Computed values

Q: What does GGA-PBE give for the TaW(100) surface (P2/m) (9.4 Å thick film)?
A: The electron work function is 3.87 eV.

Task: estimate the revPBE result for CoFeNiPt (R3m).
Answer: magnetic moment 1.39 μB/atom
Measurements on Fe0.25Co0.25Ni0.25Pt0.25 (alloy, Fm-3m) find a saturation moment per atom of 1.456 μB (50 K, isothermal magnetization curve).

Q: What does GGA-PBE give for the AlBP₂(100) surface (C2/m) (11.8 Å thick film)?
A: The electron work function is 5.26 eV.

Q: What does MACE-MPA-0 (machine-learned potential) give for a neutral vacancy on the Se sublattice (VSe) in 1T-titanium(IV) selenide (P3̄m1) (Se-rich environment, 27 atoms per supercell) (remark: doubtful: it includes the strain energy of another functional's geometry)?
A: The E_f is 1.51 eV.

Q: What does LDA give for the As₂Ni₄Zr(001) surface (P4₂/mnm) (3.7 Å thick film) (remark: doubtful: it includes the strain energy of another functional's geometry)?
A: The surface energy is 1.95 J/m2.

Q: What does LDA give for a sheet of HfZrSn2S8 (Pm) (2 layers)?
A: The calculated smallest direct gap is 1.377 eV.

Task: estimate the LDA result for Sc3Cu2AuSi3 (Amm2).
Answer: DOS within ~0.4 eV of EF 0.264 states/eV per atom

Task: estimate the GGA-PBEsol result for a neutral vacancy on the Hf sublattice (VHf) (site 4 of 4) in C₃Hf₄N₅Zr₄ (P1) (32 atoms per supercell).
Answer: average outward displacement of the defect's nearest neighbors 0.112 Å and maximum change in position of a host atom 0.138 Å

Task: estimate the LDA result for As₂BaCuNi (I4̄m2).
Answer: DOS within ~0.2 eV of EF 0.589 states/eV per atom

Q: What does LDA (VWN) give for a (001)-oriented surface of Au (gold) (16.3 Å thick film) (remark: doubtful: it includes the strain energy of another functional's geometry)?
A: The surface energy is 1.36 J/m2.
When Au (fcc, Fm-3m) is measured, the mean surface energy is 1.4 J/m² (solid surface tension).

Q: What does WC give for C-site N (NC) in a sheet of CIY (25% N substitution) (remark: doubtful)?
A: The electron work function is 4.27 eV.

Task: estimate the LDA result for a (010)-oriented surface of baddeleyite (zirconium oxide) (7.8 Å thick film).
Answer: surface energy 2.78 J/m2
Experiment gives ZrO2 (monoclinic, P21/c) a mean surface energy of 3.4 J/m² (surface enthalpy, anhydrous surface, averaged over facets, calorimetry on nanoparticles).